DFT results

formula	space group	system	functional	result	expt.
3R-CuAlO2	-	+0.8% biaxial strain in the (0001) plane	PBEsol	volume per atom 10.1 Å3/atom	unstrained CuAlO2 (R-3m): volume = 10.04 Å³/atom (diffraction)
GeSiO4	P21	-	PBE+D3(BJ)	effective mass of electrons 0.59 mₑ	-